First-principles data

InGaAsSb [No. 156] by MACE-MPA-0 (machine-learned potential) => volume 29.8 Å³/atom
magnesium orthosilicate [No. 164] by DFT (PBEsol) => volume 10.5 Å³/atom; vs experimental value: Mg2SiO4 (Pnma): volume = 10.31 Å³/atom (77 K, diffraction)